Simulation summary

| Crystal | Symmetry | measured | Method | Cell volume per atom [A^3/atom] |
|---|---|---|---|---|
| Ge₃MnTe₄ | R3m, rhombohedral | - | r²SCAN+rVV10 | 26.2 |
| ordered Zr₀.₅Ti₀.₅Te₂ | P3̄m1, trigonal | - | r²SCAN+D4 | 29.4 |
| BiLuO₆Sr₂ | P2₁/c, monoclinic | - | r2SCAN | 14.5 |
| ordered Hf₀.₅Ti₀.₅Ru | Fm3̄m, cubic | - | r2SCAN | 15.7 |
| AlWO4 | C2/m | volume = 9.78 Å³/atom (diffraction) | r2SCAN | 9.9 |
| Mo₆NaS₆Se₂ | R3̄, rhombohedral | - | r2SCAN | 19.4 |
| BaSn₅ | P6/mmm, hexagonal | - | PBEsol | 29.0 |
| CsRbBr5Cl | R3m | - | r²SCAN+rVV10 | 33.6 |
| PrPt | Cmcm, orthorhombic | - | r²SCAN+rVV10 | 24.3 |
| BaHf₂O₆Sn | R3m, rhombohedral | - | r2SCAN | 14.6 |
| AsLi₂Rh | F4̄3m, cubic | - | PBE | 13.3 |
| Li2LuSbS4 | C2 | - | HSE06 | 20.2 |